DFT results

| crystal | space group | system | theory | result | lab value |
|---|---|---|---|---|---|
| trigonal CsRbZrF6 (cesium rubidium zirconium fluoride) | P3m1, No. 156 | - | DFT (PBEsol) | lattice constant a 6.236 Å; lattice constant c 4.886 Å; density 4.274 g/cm³; mean distance to the nearest neighbour 2.225 Å | - |
| monoclinic Hf2TaNbC4 (hafnium tantalum niobium carbide) | C2/m, No. 12 | -0.5% biaxial strain in the (001) plane | DFT (PBE) | lattice constant a 10.66 Å; lattice constant b 3.201 Å; lattice constant c 5.590 Å; density 12.00 g/cm³; mean distance to the nearest neighbour 2.256 Å; shortest distance from Ta to its first shell of neighbours 2.239 Å | - |
| alpha-B | - | -3% uniaxial strain along [1-100] | DFT (PBEsol) | lattice constant a 4.781 Å; lattice constant c 12.53 Å; density 2.555 g/cm³; mean distance to the nearest neighbour 1.711 Å; shortest distance from B to its first shell of neighbours 1.663 Å; longest distance from B to its first shell of neighbours 2.042 Å | B (β-rhombohedral, R-3m): density = 2.34 g/cm³ (grown with N2, under 0.2 wt% N); unstrained B (α-rhombohedral, R-3m): a = 4.908, c = 12.567 Å (hexagonal cell) |
| lonsdaleite (C) | P63/mmc | - | DFT (PBEsol) | lattice constant a 2.501 Å; lattice constant c 4.164 Å; density 3.537 g/cm³; mean distance to the nearest neighbour 1.536 Å; shortest distance from C to its first shell of neighbours 1.536 Å; longest distance from C to its first shell of neighbours 1.559 Å | a = 2.518, c = 4.183 Å (polycrystal, XRD Rietveld refinement); C (phase not stated): density = 2.26 g/cm³ (293 K) |
| trigonal VSnPtSe6 (vanadium tin platinum selenide) | P3m1, No. 156 | +2% biaxial strain in the (0001) plane | rev-vdW-DF2 | lattice constant a 3.795 Å; lattice constant c 16.47 Å; density 6.777 g/cm³; mean distance to the nearest neighbour 2.613 Å; shortest distance from Pt to its first shell of neighbours 2.539 Å; longest distance from Pt to its first shell of neighbours 2.540 Å | - |
| rhombohedral MgZnGe2O6 | R3, No. 146 | - | DFT (PBE) | lattice constant a 5.025 Å; lattice constant c 14.02 Å; density 5.379 g/cm³; mean distance to the nearest neighbour 1.923 Å | - |
| rhombohedral CuInTe2 (copper indium telluride) | R3m, No. 160 | - | DFT (PBEsol) | lattice constant a 4.347 Å; lattice constant c 21.51 Å; density 6.138 g/cm³; mean distance to the nearest neighbour 2.615 Å; shortest distance from Te to its first shell of neighbours 2.551 Å; longest distance from Te to its first shell of neighbours 2.851 Å | CuInTe2 (chalcopyrite, I-42d): density = 6.1 g/cm³ |
| monoclinic BaNaP6 (barium sodium phosphide) | Cm, No. 8 | - | r2SCAN meta-GGA | lattice constant a 9.476 Å; lattice constant b 7.076 Å; lattice constant c 6.067 Å; density 3.081 g/cm³; mean distance to the nearest neighbour 2.407 Å; β of the conventional cell 113.5 ° | - |
| Ge2SiC | P3m1 | at 4 GPa | r2SCAN meta-GGA | lattice constant a 3.647 Å; lattice constant c 11.87 Å; density 4.501 g/cm³; mean distance to the nearest neighbour 2.108 Å; shortest distance from Ge to its first shell of neighbours 1.943 Å; longest distance from Ge to its first shell of neighbours 2.390 Å | - |
| Ba2MnReSb4 | I-4m2 | -0.75% uniaxial strain along [110] | DFT (PBE) | lattice constant a 4.322 Å; lattice constant c 25.07 Å; density 7.110 g/cm³; mean distance to the nearest neighbour 2.991 Å; shortest distance from Re to its first shell of neighbours 2.690 Å; longest distance from Re to its first shell of neighbours 2.690 Å | - |
| tetragonal BaSrTi2O6 (barium strontium titanium oxide) | I4mm, No. 107 | - | DFT (PBEsol) | lattice constant a 5.557 Å; lattice constant c 7.932 Å; density 5.650 g/cm³; mean distance to the nearest neighbour 2.083 Å; shortest distance from O to its first shell of neighbours 1.872 Å | - |
| tetragonal Pb3ZrTi2O9 (lead zirconium titanium oxide) | P4mm, No. 99 | - | DFT (PBE) | lattice constant a 3.916 Å; lattice constant c 14.13 Å; density 7.299 g/cm³; mean distance to the nearest neighbour 2.034 Å; shortest distance from O to its first shell of neighbours 1.740 Å; longest distance from O to its first shell of neighbours 2.074 Å | - |
| trigonal Mo2SSeTe2 | P3m1, No. 156 | - | PBE+D3(BJ) | lattice constant a 3.342 Å; lattice constant c 13.01 Å; density 7.364 g/cm³; mean distance to the nearest neighbour 2.582 Å; shortest distance from Se to its first shell of neighbours 2.550 Å; longest distance from Se to its first shell of neighbours 2.550 Å | - |
| Cr2O3 | R-3c | +1% biaxial strain in the (0001) plane | DFT (PBEsol) | lattice constant a 4.903 Å; lattice constant c 13.59 Å; density 5.352 g/cm³; mean distance to the nearest neighbour 1.949 Å; shortest distance from O to its first shell of neighbours 1.949 Å; longest distance from O to its first shell of neighbours 2.004 Å | unstrained Cr2O3 (R-3c): a = 4.957, c = 13.592 Å (diffraction); unstrained Cr2O3 (hexagonal, R-3c): density = 5.2 g/cm³ (listed as specific gravity) |
| orthorhombic tridymite (SiO2) | C2221, No. 20 | +1% biaxial strain in the (001) plane | DFT (PBE) | lattice constant a 5.093 Å; lattice constant b 8.986 Å; lattice constant c 8.396 Å; density 2.077 g/cm³; mean distance to the nearest neighbour 1.621 Å; shortest distance from Si to its first shell of neighbours 1.616 Å | SiO2 (C2221): a = 5.034, b = 8.755, c = 8.212 Å (diffraction, on the paper's own axes); unstrained SiO2 (α-tridymite, C2221): density = 2.26 g/cm³ |
| trigonal Cd6SSe5 | P3m1, No. 156 | - | DFT (PBE) | lattice constant a 4.356 Å; lattice constant c 21.33 Å; density 5.220 g/cm³; mean distance to the nearest neighbour 2.654 Å; shortest distance from Se to its first shell of neighbours 2.675 Å; longest distance from Se to its first shell of neighbours 2.692 Å | - |